Calculations on ZrTaSi2 in P21/m (-1.6% uniaxial strain along [001]) with PET-OMAD-S (machine-learned potential) yield a mean atomic volume of 16 Å^3/atom.
Calculations on GeSi₅C₆ in P3m1, No. 156 with GFN1-xTB (tight binding) yield a mean atomic volume of 11 Å^3/atom.
Calculations on Fe₃Sn in P6₃/mmc, No. 194 (spins ferromagnetic) with BLYP yield a mean atomic volume of 15 Å^3/atom. Measurements on Fe3Sn (P63/mmc) find a volume of 13.98 Å³/atom (diffraction).
Calculations on PbZnTe₂ in P3m1, No. 156 with optB88-vdW yield a mean atomic volume of 38 Å^3/atom.
With LDA, we obtain for AgAl in R-3m a mean atomic volume of 16 Å^3/atom.
Calculations on Hf₄TiS₂Se₈ in P3m1, No. 156 with PBE+D3(BJ) yield a mean atomic volume of 23 Å^3/atom.
Calculations on Ti₃NiSi₄ in Pm, No. 6 (+0.75% biaxial strain in the (001) plane) with PET-MAD-S 1.6 (machine-learned potential) yield a mean atomic volume of 14 Å^3/atom.
With PET-OMAD-S (machine-learned potential), we obtain for Ba2HfTiO6 in Fm-3m (remark: doubtful: the cells may differ in a second way, such as a distortion that only some of them made, so their differences needn't come from the stated change) a mean atomic volume of 13 Å^3/atom.
Calculations on Mg₃ZnO₄ in P4̄3m, No. 215 with rigid-ion Morse (force field) yield a mean atomic volume of 12 Å^3/atom.
With SevenNet-l3i5 (machine-learned potential), we obtain for Ba₂ZrTiO₆ in Pmm2, No. 25 a mean atomic volume of 14 Å^3/atom.
With MEAM (force field), we obtain for MnCoNi₂ in Pmmm, No. 47 (-0.5% uniaxial strain along [001]) a mean atomic volume of 11 Å^3/atom.
Calculations on beta-SnS (-1.5% biaxial strain in the (100) plane) with PBE yield a mean atomic volume of 24 Å^3/atom. As measured, unstrained SnS (Pnma) has a volume of 24.19 Å³/atom (diffraction).